Simulation summary

[TPSS] zinc-blende CdS (space group F-43m) (remark: without LO-TO splitting): highest Γ-point phonon frequency = 219 cm^-1 [measured: CdS (F-43m): highest zone-centre phonon 246 cm⁻¹ (film, 4.1 nm, 100 K, in situ resonant Raman)]
[PET-OMat-S+D3(BJ) (machine-learned potential)] orthorhombic Al2NP (space group Amm2, no. 38) (remark: doubtful: it relaxed to a cell whose proportions differ from the given one's by over 8%; without LO-TO splitting): highest Γ-point phonon frequency = 881 cm^-1
[PBEsol] cuprite (Cu2O) (remark: without LO-TO splitting): highest Γ-point phonon frequency = 654 cm^-1 [measured: highest zone-centre phonon 605 cm⁻¹ (cuprite, single crystal, infrared reflectance with Kramers-Kronig transformation)]
[MACE-MPA-0+D3(BJ) (machine-learned potential)] hexagonal AlBNAs (space group P-6m2, no. 187) (remark: doubtful: it relaxed to a cell whose proportions differ from the given one's by over 8%; without LO-TO splitting): highest Γ-point phonon frequency = 680 cm^-1
[r2SCAN] SrSi2 (space group P4132), -3% biaxial strain in the (111) plane (remark: without LO-TO splitting): highest Γ-point phonon frequency = 452 cm^-1
[MACE-MPA-0 (machine-learned potential)] rhombohedral CdB2ZrO6 (space group R-3, no. 148) (remark: without LO-TO splitting): highest Γ-point phonon frequency = 1158 cm^-1
[r2SCAN] half-Heusler TiCoSb (space group F-43m, no. 216), +2.4% axial strain along [110] at fixed cross-section (remark: without LO-TO splitting): highest Γ-point phonon frequency = 253 cm^-1 [measured: unstrained TiCoSb (half-Heusler, F-43m): highest zone-centre phonon 264 cm⁻¹ (300 K, Raman spectroscopy)]
[PBEsol] hcp Co (space group P63/mmc, no. 194) (remark: without LO-TO splitting): highest Γ-point phonon frequency = 270 cm^-1
[PBEsol] Rb2InGaSe4 (space group I-42m) (remark: without LO-TO splitting): highest Γ-point phonon frequency = 248 cm^-1
[PBE] tetragonal InBN2 (space group P-4m2, no. 115), +0.5% uniaxial strain parallel to [110] (remark: without LO-TO splitting): highest Γ-point phonon frequency = 863 cm^-1
[PBEsol] CdI2-type PdTe2, at 1.5 gigapascals (remark: without LO-TO splitting): highest Γ-point phonon frequency = 188 cm^-1
[PBE+D3(BJ)] diamond (C), biaxial ε_∥ = +1%, (001) plane (remark: without LO-TO splitting): highest Γ-point phonon frequency = 1289 cm^-1 [measured: unstrained C (diamond, Fd-3m): highest zone-centre phonon 1332 cm⁻¹ (single crystal, T2g, Raman)]
[MACE-MPA-0 (machine-learned potential)] tetragonal Ba3RhNbO7 (space group I4mm, no. 107) (remark: without LO-TO splitting): highest Γ-point phonon frequency = 618 cm^-1
[MACE-MPA-0+D3(BJ) (machine-learned potential)] half-Heusler LuNiBi (space group F-43m), -1.5% biaxial strain in the (001) plane, other dimensions held (remark: without LO-TO splitting): highest Γ-point phonon frequency = 181 cm^-1
[MACE-MPA-0 (machine-learned potential)] rhombohedral EuCO3 (space group R3m, no. 160), with the lattice vectors of BaCO3 (remark: without LO-TO splitting): highest Γ-point phonon frequency = 1369 cm^-1
[MACE-MPA-0 (machine-learned potential)] orthorhombic TaNbO4 (space group Cmmm, no. 65) (remark: without LO-TO splitting): highest Γ-point phonon frequency = 619 cm^-1
[r2SCAN] PtCuAl3 (space group P3m1), +2% biaxial strain in the (0001) plane (remark: without LO-TO splitting): highest Γ-point phonon frequency = 379 cm^-1
[SevenNet-0+D3(BJ) (machine-learned potential)] rhombohedral KLiNb2O6 (space group R3, no. 146) (remark: without LO-TO splitting): highest Γ-point phonon frequency = 884 cm^-1
[PBEsol] rhombohedral NaPF6 (space group R-3, no. 148), with the lattice vectors of NaAsF6 (remark: without LO-TO splitting): highest Γ-point phonon frequency = 804 cm^-1
[LDA] Ga4PN3 (space group P-43m), at 5 GPa (remark: without LO-TO splitting): highest Γ-point phonon frequency = 592 cm^-1
[PBEsol] RuO2 (space group P42/mnm) (remark: without LO-TO splitting): highest Γ-point phonon frequency = 717 cm^-1 [measured: highest zone-centre phonon 715 cm⁻¹ (rutile, B2g, highest of Raman-active modes only, Raman scattering)]
[r²SCAN+rVV10] hexagonal InGaTe2 (space group P63mc, no. 186) (remark: without LO-TO splitting): highest Γ-point phonon frequency = 250 cm^-1
[SevenNet-l3i5 (machine-learned potential)] tetragonal Cu3Zn2S5 (space group I4/mmm, no. 139) (remark: without LO-TO splitting): highest Γ-point phonon frequency = 225 cm^-1
[MACE-MPA-0 (machine-learned potential)] monoclinic SiGe (space group P21/m, no. 11), biaxial ε_∥ = -1%, (001) plane (remark: without LO-TO splitting): highest Γ-point phonon frequency = 419 cm^-1 [measured: Si0.5Ge0.5 (diamond-type random alloy, Fd-3m): highest zone-centre phonon 490 cm⁻¹ (film, 300 K, Raman scattering)]